DFT results

NbAlO4 (I-4m2)
functional: PBEsol
c13: 129.1 GPa
c33: 222.8 GPa
c44: 52.05 GPa
ν_H: 0.338
longitudinal acoustic velocity (polycrystalline average): 7.845 km s⁻¹
polycrystalline transverse sound velocity: 3.880 km s⁻¹

hexagonal WO3 (P6/mmm), under 3 GPa pressure
functional: HSE06
calculated VBM–CBM gap: 1.73 eV
lab value: WO3 (hexagonal, P6/mmm): band gap 2.74 eV (nanostructure, UV-vis diffuse reflectance)

AlGa6P2As5 (R3m), +2% [0001] uniaxial strain
functional: r²SCAN
average lateral strain: -0.333 %

Pb6PAs3 (R-3m), +1% biaxial strain parallel to (0001)
functional: LAK
remark: doubtful: the k-mesh, or the interpolation on it, may be too coarse
DOS at the Fermi level: 0.091 states/eV per atom

ZnP2O6 (Cc), +1% uniaxial strain along [010], other dimensions held
functional: PET-OMat-S (machine-learned potential)
ΔE vs. the undeformed cell: 0.344 meV per atom
σ_uniaxial (tensile > 0): 0.767 GPa

Mn (Im-3m)
functional: r²SCAN
remark: not the ground state
volume per atom: 10.8 A^3/atom
lab value: Mn (I-43m): volume 12.21 Å³/atom (298 K, diffraction)

low-temperature monoclinic BiBaO3 (P2_1/c)
functional: r²SCAN
formation energy: -2.03 eV atom⁻¹

VS2, sheet, +2% biaxial strain in its plane
functional: PBE+U
calculated VBM–CBM gap: 0.24 eV